First-principles data

PbCO2Cl [C2/m] by MACE-MPA-0 (machine-learned potential) → average volume per atom 17.8 A^3/atom
Pt2AuCu2 [C2/m] by EAM (force field) → average volume per atom 13.7 A^3/atom
fluorite-type SiO2 [Fm-3m] by LDA → average volume per atom 7.7 A^3/atom; vs experiment: SiO2 (P3121): volume 12.62 Å³/atom (diffraction)
MoWTaC3 [R3] by HSE12s → average volume per atom 10.5 A^3/atom
Hg4Se2STe [Amm2] by LDA → average volume per atom 28.6 A^3/atom
SrSi2 [P4/nmm] by PBEsol → average volume per atom 23.0 A^3/atom; vs experiment: SrSi2 (P4332): volume 23.26 Å³/atom (diffraction)
Ba2CuZn [R3m] by LDA → average volume per atom 33.6 A^3/atom
Cs2Ca2AsBi [P4mm] by PBEsol → average volume per atom 39.8 A^3/atom
ScGe2SbSe5 [P3m1] by rVV10 → average volume per atom 26.0 A^3/atom
HfSc2N3 [Immm] by rMS-RPBEl → average volume per atom 11.6 A^3/atom
Zn2MgSrSi2 [P-3m1] by LDA → average volume per atom 18.8 A^3/atom
SrMg2Sn2 [I4/mmm], +1.2% uniaxial strain along [110] by HSE06 → average volume per atom 28.4 A^3/atom